Computed values

MACE-MPA-0 (machine-learned potential) run on PbSiO4 [I41md] finished: volume = 11 Å³/atom
PET-OMat-S (machine-learned potential) run on fluorite CdF2 [Fm-3m] finished: volume = 14 Å³/atom [experimental value: volume 13.03 Å³/atom (diffraction)]
PBE run on L21 NbFe2Al finished: volume = 13 Å³/atom
PET-OMat-S+D3(BJ) (machine-learned potential) run on Cd3Zn3STe5 [P3m1] finished: volume = 30 Å³/atom
SevenNet-0 (machine-learned potential) run on SrI2 (strontium iodide) [Fm-3m] finished: volume = 44 Å³/atom [experimental value: SrI2 (Pbca): volume 41.18 Å³/atom (diffraction)]
PBE run on HfTiV2O8 [P2] finished: volume = 12 Å³/atom
LDA run on KMgYN2 [P-4m2], at p = 3 GPa finished: volume = 19 Å³/atom
PBEsol run on stannite Cu2ZnGeTe4 finished: volume = 27 Å³/atom